Simulation summary

Formula	Symmetry	Case	Functional	Remark	Volume [Å³ per atom]	experiment
LaPtSbO6	P312	-	DFT (LDA)	-	13	-
BaPtH2	R-3m	-	PET-MAD-S 1.6 (machine-learned potential)	-	18	-
La₂Ti₂GeO₉	C2/m, monoclinic	-	DFT-HSE06	-	13	-
ordered Mo₀.₇₅W₀.₂₅O₂	Pm3̄m, cubic	-	HISS	-	10	-
rock-salt ZnO	Fm-3m	-0.5% uniaxial strain along [111]	rigid-ion Morse (force field)	-	9	unstrained ZnO (P63mc): volume = 11.80 Å³/atom (diffraction)
Fr₂Ga₂As₂O	C2/m, monoclinic	-	BEEF-vdW	-	29	-
Ru2Rh	P-6m2	-	vdW-DF3-opt1	-	14	-
Mg₃Zn₃GeO₈	C2/m, monoclinic	-	rigid-ion Morse (force field)	-	10	-
Rb₂TeF₄Br₂	I4/mmm, tetragonal	-	DFT (LDA)	-	26	-
ordered Y₃Al₀.₅Ga₀.₅N	Fm3̄m, cubic	-	DFT-r2SCAN	-	21	-
Ni2InF8	C2/m	-	rVV10	not the ground state; doubtful	12	-
AgAu₂TeSe₃I	Cm, monoclinic	+3% uniaxial strain parallel to [001]	DFT-r2SCAN	-	30	-